Calculated properties

[DFT (PBEsol)] monoclinic InGa2Al2P5 (space group Cm, No. 8) (remark: without LO-TO splitting): highest optical phonon frequency at Γ = 434 cm-1
[DFT (PBEsol)] rhombohedral AlGaN2 (space group R3m, No. 160), +1.6% biaxial strain in the (0001) plane, other dimensions held (remark: without LO-TO splitting): highest optical phonon frequency at Γ = 755 cm-1
[hybrid DFT (HSE06)] Ti2Tl (space group I4/mmm) (remark: without LO-TO splitting): highest optical phonon frequency at Γ = 277 cm-1
[DFT (PBEsol)] iridarsenite (iridium diarsenide) (remark: without LO-TO splitting): highest optical phonon frequency at Γ = 318 cm-1
[rVV10] tetragonal Cu2Bi2O2SSe (space group P4mm, No. 99), -2.4% uniaxial strain along [001] (remark: without LO-TO splitting): highest optical phonon frequency at Γ = 402 cm-1
[PET-OMat-S (machine-learned potential)] Au2InGaSeTe3 (space group P1), at 6 GPa (remark: without LO-TO splitting): highest optical phonon frequency at Γ = 243 cm-1
[PET-OMat-S (machine-learned potential)] monoclinic RuPSe (space group P2_1/c, No. 14), +2.25% biaxial strain in the (001) plane, other dimensions held (remark: without LO-TO splitting): highest optical phonon frequency at Γ = 347 cm-1
[SevenNet-l3i5 (machine-learned potential)] SrFe2O6 (space group P-31m), on the lattice of SrRu2O6 (remark: without LO-TO splitting): highest optical phonon frequency at Γ = 528 cm-1
[DFT (r2SCAN)] orthorhombic perovskite yttrium indium oxide, at 3 GPa (remark: without LO-TO splitting): highest optical phonon frequency at Γ = 642 cm-1; vs measured: YInO3 (P63cm) at ambient pressure: highest zone-centre phonon = 611 cm⁻¹ (powder, 295 K, Raman)
[GFN1-xTB (tight binding)] trigonal In3Ga2AlN6 (space group P3m1, No. 156) (remark: without LO-TO splitting): highest optical phonon frequency at Γ = 524 cm-1
[DFT (PBEsol)] monoclinic CdPbAsSb (space group Cc, No. 9) (remark: without LO-TO splitting): highest optical phonon frequency at Γ = 196 cm-1
[PET-OMat-S (machine-learned potential)] cubic YAu2Al (space group Fm-3m, No. 225) (remark: without LO-TO splitting): highest optical phonon frequency at Γ = 185 cm-1
[PET-OMAD-S (machine-learned potential)] orthorhombic Cu2HgGeSe2Te2 (space group Fmm2, No. 42), -1.6% biaxial strain in the (010) plane (remark: without LO-TO splitting): highest optical phonon frequency at Γ = 243 cm-1
[DFT (PBEsol)] tetragonal NaCuHgSiS4 (space group I-4, No. 82) (remark: without LO-TO splitting): highest optical phonon frequency at Γ = 499 cm-1
[DFT (r2SCAN)] orthorhombic HgZnSSe (space group Pmm2, No. 25) (remark: without LO-TO splitting): highest optical phonon frequency at Γ = 265 cm-1
[hybrid DFT (HSE06)] tetragonal Cu4Al3GaGe4 (space group I4mm, No. 107) (remark: without LO-TO splitting): highest optical phonon frequency at Γ = 316 cm-1